{"compound": "C₆H₁₅N₃O₇", "space_group": "P2₁", "system": "at a pressure of 1.5 GPa", "method": "DSH", "calculated bandgap energy [eV]": 8.6}
{"compound": "Cr₄Al₂₃", "space_group": "P6₃/mmc", "method": "r2SCAN+rVV10", "calculated bandgap energy [eV]": 0.0}
{"compound": "CoZr₄N₅", "space_group": "I4/m", "system": "ferromagnetic", "method": "r2SCAN+rVV10", "calculated bandgap energy [eV]": 0.0}
{"compound": "rock-salt titanium(IV) carbide", "system": "-1% uniaxial strain parallel to [110]", "method": "HSE06 hybrid DFT", "calculated bandgap energy [eV]": 0.0}
{"compound": "AuIn", "space_group": "Pnma", "method": "GGA-PBEsol", "calculated bandgap energy [eV]": 0.0, "measured": "AuIn (phase not stated): band gap 0 eV (a metal, no gap)"}
{"compound": "orthorhombic dinickel silicide", "method": "r2SCAN+rVV10", "calculated bandgap energy [eV]": 0.0, "measured": "band gap 0 eV (metallic, no gap)"}
{"compound": "Ba2Sr2TiGeS8", "space_group": "Pm", "system": "on the lattice of Ba2Sr2PbGeS8", "method": "GGA-PBEsol", "calculated bandgap energy [eV]": 2.1}
{"compound": "GaSF", "space_group": "P3m1", "system": "at a pressure of 1 GPa", "method": "QSGW", "calculated bandgap energy [eV]": 6.2}
{"compound": "C₃H₂₀N₄S₁₀", "space_group": "Fmm2", "method": "HSE06+D3(BJ)", "calculated bandgap energy [eV]": 2.5}
{"compound": "stannite CZGeS", "space_group": "I-42m", "system": "+2% uniaxial strain parallel to [001]", "method": "r2SCAN meta-GGA", "calculated bandgap energy [eV]": 0.8, "measured": "unstrained Cu2ZnGeS4 (stannite, I-42m): band gap 2.25 eV (300 K, direct)"}
{"compound": "MgSbS₂I", "space_group": "C2/m", "method": "r2SCAN meta-GGA", "calculated bandgap energy [eV]": 1.5}
{"compound": "TiCo₄Pt", "space_group": "F-43m", "system": "(111) plane strained biaxially by -1%", "method": "PBEsol+DMFT", "calculated bandgap energy [eV]": 0.0}
{"compound": "Rb₂PbF₂I₄", "space_group": "I4/mmm", "system": "with the lattice vectors of Cs₂PbF₂I₄", "method": "r2SCANh", "calculated bandgap energy [eV]": 1.3}
{"compound": "Ni₂Au₂Sn₃", "space_group": "Amm2", "method": "HSE06 hybrid DFT", "calculated bandgap energy [eV]": 0.0}
{"compound": "BaIn2O4", "space_group": "P21/m", "system": "+1.6% biaxial strain in the (100) plane, other dimensions held", "method": "revTPSS", "calculated bandgap energy [eV]": 2.2, "measured": "unstrained BaIn2O4 (monoclinic, P21/c): band gap 2.8 eV (powder, diffuse reflectance)"}
{"compound": "Pd₅P", "space_group": "C2/m", "system": "with the lattice vectors of Pd₅As", "method": "GGA-PBEsol", "calculated bandgap energy [eV]": 0.0}